HfNiGe (space group F4̄3m, No. 216)
functional: GGA-PBEsol
bulk modulus: 158 GPa

Rb₂GeClBr₃(100) surface (space group Immm, No. 71), 12.9 Å thin film
functional: GGA-PBEsol
surface energy: 0.17 J/m^2

ordered In₀.₂₅Al₀.₇₅Sb(010) surface (space group Cm, No. 8), 6.6 Å thin film
functional: PET-OMat-S (machine-learned potential)
surface energy: 0.49 J/m^2

TiWB2 (space group Amm2)
functional: HSE
electronic DOS in a window of about ±0.4 eV centered on the Fermi energy: 0.170 states/eV per atom

RbAgZnS₂ (space group Cmme, No. 67)
functional: M08-SO
calculated maximum bandgap in the neighbourhood of the Fermi energy: 4.894 eV
calculated energy gap between occupied and unoccupied states: 4.894 eV
observed: RbAgZnS2 (alloy, I4/mmm): band gap = 2.05 eV (UV-vis diffuse reflectance)

Sc₈FeCu₂ (space group C2/m, No. 12)
functional: MACE-MPA-0 (machine-learned potential)
remark: without LO-TO splitting
highest optical phonon frequency at Γ: 238 1/cm

LaYOs₄ (space group F4̄3m, No. 216), neutral lanthanum-site vacancy (V_{La}), 48-atom simulation cell
functional: r2SCAN+SOC
electronic DOS in a window of about ±0.4 eV centered on the Fermi energy: 1.005 states/eV per atom

Sc4C2SSe (space group P-6m2)
functional: GGA-PBEsol
remark: without LO-TO splitting
highest optical phonon frequency at Γ: 580 1/cm